First-principles data

crystal	symmetry	system	functional	mean atomic volume [Å³ per atom]	measured
CdZn₃SnO₆	R3m	-	r2SCAN	13	-
cobalt distannide	I4/mcm	+0.8% (100) biaxial strain	vdW-DF2	21	unstrained CoSn2 (I4/mcm): volume 18.42 Å³/atom (diffraction)
La₄PtNi₂Pd	Pmm2	-	HSE12s	25	-
palladium	Fm3̄m	-	SevenNet-l3i5 (machine-learned potential)	15	volume 14.75 Å³/atom (diffraction)
CaY₂TiP₄	P2/m	-	PBEsol	20	-
AgAlGeO₄	I4̄	I4̄ ordered phase, 33% dissimilar pairs	r2SCAN	14	-
Hf4AlCN4	I4mm	-	MACE-MPA-0 (machine-learned potential)	11	-
ZnBi₂Te	R3m	-	PBEsol+D3	32	-
Ba2La2Cu2Se3S3	Pm	+3% biaxial strain in the (001) plane	HSE06	29	-
Ga₃Al₃Sb₂PAs₃	Cm	+1.5% uniaxial deformation along [100]	r2SCAN	24	-
elemental sulfur	P3₂21	+1.5% uniaxial deformation along [0001]	HSE06+D3	27	unstrained S (Fddd): volume 26.15 Å³/atom (293 K, diffraction)
La₂CoCuSi₄	Amm2	-	r2SCAN	18	-
Cd₃PtGa₃Ge₂	P6̄2m	under an applied pressure of 6 GPa	r2SCAN	18	-
Mg₂ZnGeO₄	C2/m	-	PBEsol	10	-
cubic potassium zinc trifluoride	-	-	AM05	14	volume 13.29 Å³/atom (diffraction)
Cu3N	Pm-3m	-	SevenNet-0 (machine-learned potential)	14	volume 13.87 Å³/atom (diffraction)